Calculations on ZrSnO4 (#13) with HSE06 hybrid DFT yield a calculated least direct gap of 5.41 eV and a calculated band gap with spin-orbit coupling of 5.25 eV.
With HSE06 hybrid DFT, we obtain for GdSbTe3 (#62) a calculated least direct gap of 1.03 eV and a calculated band gap with spin-orbit coupling of 0.90 eV.
With HSE06 hybrid DFT, we obtain for BaHgO2 (R-3m) a calculated least direct gap of 4.03 eV, a density of 6.42 g/cm³ and an energy above competing phases of -226 meV/atom.
With HSEsol, we obtain for chalcopyrite MgSnAs2 (#122) a calculated least direct gap of 1.28 eV, a calculated band gap with spin-orbit coupling of 1.19 eV, a density of 4.50 g/cm³ and an energy above competing phases of -25 meV/atom.
Calculations on Aurivillius-phase SrBi2Ta2O9 (Cmc21) with HSE06 hybrid DFT yield a calculated least direct gap of 3.81 eV, a calculated band gap with spin-orbit coupling of 3.78 eV, a density of 8.60 g/cm³ and an energy above competing phases of -12 meV/atom. In the lab, it shows a band gap of 3.94 eV (photoconductivity) and a density of 8.801 g/cm³ (from XRD lattice parameters).
With HSE06 hybrid DFT, we obtain for SrIr2O6 (P-31m) a calculated least direct gap of 1.37 eV.
Calculations on BaAgBiSe3 (#63) with HSE06 hybrid DFT yield a calculated least direct gap of 1.98 eV.
Calculations on BiSbTeSe2 (R3m) with HSE06 hybrid DFT yield a calculated least direct gap of 0.90 eV. Experimentally, BiSbTeSe2 (alloy, R-3m) has a band gap of 0.16 eV (300 K, onset of infrared transmittance).
With HSE06+D3, we obtain for Bi2SeS2 (#62) a calculated least direct gap of 1.88 eV, a density of 7.49 g/cm³ and an energy above competing phases of 13 meV/atom.
Calculations on Na2AlRhO4 (#12) with HSE06 hybrid DFT yield a calculated least direct gap of 3.68 eV.
With HSE06 hybrid DFT, we obtain for MgZnSi2As4 (#82) a calculated least direct gap of 1.81 eV.
With HSE06+D3, we obtain for CdI2-type MgBr2 a calculated least direct gap of 5.63 eV, a calculated band gap with spin-orbit coupling of 5.50 eV, a density of 3.99 g/cm³ and an energy above competing phases of -920 meV/atom. Experimentally, it has a band gap of 8.2 eV and a density of 3.72 g/cm³ (trigonal).
Calculations on stannite CuZn2GaSe4 (#121) with HSE06 hybrid DFT yield a calculated least direct gap of 1.76 eV, a density of 5.31 g/cm³ and an energy above competing phases of 3 meV/atom.
Calculations on AgInSnS4 (Imma) with HSE06 hybrid DFT yield a calculated least direct gap of 1.58 eV.
With HSE06 hybrid DFT, we obtain for β-Zn2V2O7 (#12) a calculated least direct gap of 3.80 eV.
Calculations on Ag2Ga2TeSe3 (#5) with HSE06 hybrid DFT yield a calculated least direct gap of 1.32 eV, a density of 5.64 g/cm³ and an energy above competing phases of 9 meV/atom.
With HSE06 hybrid DFT, we obtain for zinc-blende AlSb a calculated least direct gap of 2.25 eV, a calculated band gap with spin-orbit coupling of 1.55 eV, a density of 4.20 g/cm³ and an energy above competing phases of -289 meV/atom. Experimentally, it has a smallest direct gap of 2.22 eV (zincblende, 298 K, electroreflectance), a band gap of 1.6 eV (300 K) and a density of 4.26 g/cm³ (300 K).
Calculations on defect zinc-blende Si3P4 with r2SCAN meta-GGA yield a calculated least direct gap of 0.72 eV.
Calculations on AgHg2AlS4 (#121) with HSE06 hybrid DFT yield a calculated least direct gap of 1.58 eV, a calculated band gap with spin-orbit coupling of 1.56 eV, a density of 5.84 g/cm³ and an energy above competing phases of 5 meV/atom.
Calculations on Sr3Ga3N5 (#2) with HSE06 hybrid DFT yield a calculated least direct gap of 2.56 eV.
Calculations on stannite-type Cu2MgSnSe4 with HSE06 hybrid DFT yield a calculated least direct gap of 1.04 eV, a density of 5.01 g/cm³ and an energy above competing phases of -5 meV/atom. As measured, it has a density of 5.197 g/cm³ (tetragonal, polycrystal, calculated from X-ray cell).
Calculations on Pb2GeO4 (#135) with HSE06 hybrid DFT yield a calculated least direct gap of 2.97 eV and a calculated band gap with spin-orbit coupling of 2.89 eV.
Calculations on Ba2AsCl (#166) with HSEsol yield a calculated least direct gap of 1.68 eV, a calculated band gap with spin-orbit coupling of 1.62 eV, a density of 4.50 g/cm³ and an energy above competing phases of -19 meV/atom.
With HSE06 hybrid DFT, we obtain for Mg2Zn3SeS4 (#8) a calculated least direct gap of 3.35 eV and a calculated band gap with spin-orbit coupling of 3.31 eV.